Formula & Symmetry & Theory & Remark & Volume [Å³/atom] & experimental value \\
\hline
CaMn4Ge6 & I-42m & PBEsol & - & 15.8 & - \\
CdBiS2Cl & C2/m & r2SCAN+D3(BJ) & - & 23.7 & CdBiS2Cl (Pnma): volume 23.76 Å³/atom (293 K, diffraction) \\
Pb4 S1 Te3 & C2/m, No. 12 & r2SCAN & - & 32.6 & - \\
Ir3 Ti4 & P6$_{3}$/m, No. 176 & PBEsol & - & 15.2 & - \\
In2 Pd4 Ti3 & P$\bar{3}$m1, No. 164 & r2SCAN & - & 16.5 & - \\
Hg1 S2 Te3 Zn4 & Cm, No. 8 & HSE06 & - & 26.1 & - \\
Ag1 F4 Li3 & Pm$\bar{3}$m, No. 221 & PBEsol & - & 11.3 & - \\
Al2 Co2 Nb1 Ti1 & Pm, No. 6 & PBEsol & - & 13.6 & - \\
Bi3 Ca2 In2 & C2/m, No. 12 & r2SCAN & - & 33.7 & - \\
Au4Cu2Li2Zn & C2/m & HSE06 & - & 15.1 & - \\
Cs2PbZn2S4 & C2/m & PBEsol & - & 26.7 & - \\
Ru1 Ta2 & P4/mmm, No. 123 & BEEF-vdW & - & 16.8 & - \\
Rh5Ni4 & I4/mmm & r2SCAN & doubtful & 12.6 & - \\
Cd1 Mg1 S1 Se1 & Pmn2$_{1}$, No. 31 & PBEsol & - & 25.2 & - \\
Ca1 Mg4 O6 Sr1 & C2/m, No. 12 & rigid-ion Morse (force field) & - & 12.0 & - \\
Ga1 Mg1 Pd1 & P$\bar{6}$2m, No. 189 & r2SCAN-L & - & 16.3 & - \\
Br1 Cl2 Cs3 & P$\bar{3}$m1, No. 164 & PBEsol & - & 42.6 & - \\
O8 Sr3 Ta2 & R$\bar{3}$m, No. 166 & LDA & - & 14.9 & - \\
N4 Nb3 O4 Ta1 & Cm, No. 8 & r2SCAN & - & 13.5 & - \\
Al1 Pt5 & P$\bar{6}$2m, No. 189 & MEAM (force field) & - & 14.7 & - \\
C2 In1 Sb1 V4 & P$\bar{6}$m2, No. 187 & PBEsol & - & 13.1 & - \\
Hf1 Se6 Ti1 V1 & Cm, No. 8 & rVV10 & - & 23.1 & - \\
BaAu2InSn & P4/nmm & PET-MAD-S 1.6 (machine-learned potential) & - & 26.4 & - \\
Co1 Fe3 N4 & P$\bar{4}$3m, No. 215 & TM & - & 9.3 & - \\